Calculated properties

We ran optB86b-vdW on NbSeS₂ (P2₁/m) and found that its calculated band gap is 0.00 eV. When BaAc2ZnO5 (I4/mcm) is calculated with r²SCAN, the calculated band gap is 3.96 eV. Measurements on CsCdBr3 (P63/mmc) find an optical gap of 4.1 eV (experimental value quoted from earlier work). We ran r²SCAN+rVV10 on cubic perovskite cesium cadmium bromide (Pm-3m) and found that its calculated band gap is 1.45 eV. When Cu₂MgS₂ (P4₁2₁2) is calculated with r²SCAN, the calculated band gap is 2.24 eV.